Computed values

CuBeGaSe3 (space group Cm), (010) surface
functional: r2SCAN
VBM depth below vacuum: 5.3 eV

trigonal GeAs4S7 (space group P-3m1, trigonal)
functional: HSE06+D3
net spin moment: 0.0 μ_B/atom

MgSnO3 (space group R3c), (11-23) surface
functional: r2SCAN
remark: may be polar
surface energy σ: 2.0 J/m²

triclinic MgV2TeO7 (space group P-1, triclinic)
functional: Meep, on r2SCAN with the gap of HSE06
extinction ratio of the wire-grid polariser at a wavelength of 365 nm: 1.5 dB
transmission of the wire grid at 365 nm: 92 %

tetragonal BaPd4Bi2 (space group I4/mcm, tetragonal)
functional: r2SCAN
volume per atom: 22 Å³/atom

orthorhombic BaCuCl3 (space group Cmcm, orthorhombic)
functional: HSE06
calculated band gap: 4.0 eV

Ta3N5 (space group Cmcm)
functional: r2SCAN
highest principal lattice thermal conductivity (LTC) at 300 K from an r2SCAN phonon BTE calculation: 16.57 W/(m·K)

tetragonal Pd21Ge8(1 0 1) (space group I4_1/a, tetragonal)
functional: r2SCAN+rVV10
surface energy σ: 1.7 J/m²

3C-silicon carbide
functional: r2SCAN, without spin-orbit coupling, over all directions
electron effective mass: 0.30 m₀
lab value: electron mass = 0.31 m_e (zincblende)

NiAs-type CuSn (space group P6_3/mmc, hexagonal)
functional: linear response in r2SCAN
electron-phonon coupling constant λ: 0.35

orthorhombic barium indate (space group Ima2, orthorhombic)
functional: r2SCAN
piezoelectric d coefficient for hydrostatic loading: 0.55 pC/N
minimum principal piezoelectric strain coefficient for a field along the polar axis: -5.1 pC/N
maximum shear piezoelectric coefficient: 10.8 pC/N
k²_max (thickness-shear mode): 3.1 %

chalcopyrite zinc germanium arsenide (space group I-42d, tetragonal)
functional: r2SCAN
lattice thermal conductivity κ_a at 300 K from r2SCAN BTE calculations: 19.30 W/(m·K)
b-axis κ_l at T = 300 K obtained by solving the BTE with the r²SCAN functional: 19.30 W/(m·K)
c-axis κ_lat at 300 K from first-principles Boltzmann transport (r²SCAN): 20.18 W/(m·K)
phonon mean-free-path at a normalised accumulated thermal conductivity of 0.5 at 300 K (Peierls–Boltzmann equation, r²SCAN): 209.9 nm
isotope-pure κ_ph at T = 300 K, averaged over directions (BTE, r2SCAN): 20.21 W/(m·K)
four-phonon scattering rate of heat-carrying phonons normalized to their total rate at 300 K (Boltzmann equation, r2SCAN functional): 8.0 %
lab value: thermal conductivity = 0.114 W/(cm K) (chalcopyrite), thermal conductivity = 11 W/(m K) (300 K)

B2 GdRh
functional: r2SCAN
bulk modulus B: 109 GPa

TiNb5C5 (space group Cm)
functional: linear response in PBEsol
electron-phonon coupling constant λ: 0.32

cubic copper disulfide(2 1 0) (space group Pa-3, cubic)
functional: r2SCAN
surface energy σ: 0.4 J/m²

monoclinic Sc2(SeO3)2(SeO4) (space group P2_1/c, monoclinic)
functional: r2SCAN+rVV10
rigidity modulus: 31 GPa
E: 76 GPa